Simulation summary

Crystal; Symmetry; Case; Theory; Remark; Result; measured
C7H7N5O2S; P-1; -; r2SCAN meta-GGA; -; calculated bandgap 3.96 eV; -
Rh5HfY4; P4/mmm; +1% axial strain in the [001] direction; r2SCAN meta-GGA; doubtful; E(ε) − E(0) 0.910 meV/atom; -
Mg2K3F7; I4/mmm; -; GGA-PBEsol; -; atomic volume 13.9 Å³ per atom; -
ZnSnO2; Imma; -; rVV10; -; formation energy from the elements -1.28 eV/atom; -
NiAs-type AlAs; -; biaxially strained by -2% in the (0001) plane; HSE06 hybrid DFT; -; atomic volume 17.5 Å³ per atom; unstrained AlAs (F-43m): volume 22.67 Å³/atom (diffraction)
AuTcF6; R-3; -; SCAN+rVV10; doubtful: the average over energy may be far from the value at the Fermi level itself, and can even change the other way; near-Fermi-level density of states (DOS, window half-width ≈ 0.2 eV) 1.414 states/eV per atom; -
TcBa2S4; I4/mmm; -; TM; -; near-Fermi-level density of states (DOS, window half-width ≈ 0.2 eV) 0.473 states/eV per atom; -
zinc-blende Si0.5Ge0.5; F-43m; -1.2% axial strain in the [001] direction; r2SCAN meta-GGA; -; atomic volume 21.2 Å³ per atom; -
orthorhombic CsPbBr3; Pnma; -1.6% uniaxial strain along [010]; MGGAC; -; optical transition energy (median) 7.146 eV; -
NpB6; P4/mmm; -; r2SCAN meta-GGA; -; largest on-site spin moment 3.917 μ_B; -
MgGa2O4; Cmce; -; MACE-MPA-0 (machine-learned potential); without LO-TO splitting; highest-frequency Γ mode without LO–TO splitting 661 1/cm; MgGa2O4 (alloy, Fd-3m): highest zone-centre phonon 744 cm⁻¹ (Raman)
Co2Pt3Mo3; Pmm2; -; MACE-MPA-0 (machine-learned potential); -; formation energy from the elements -0.06 eV/atom; -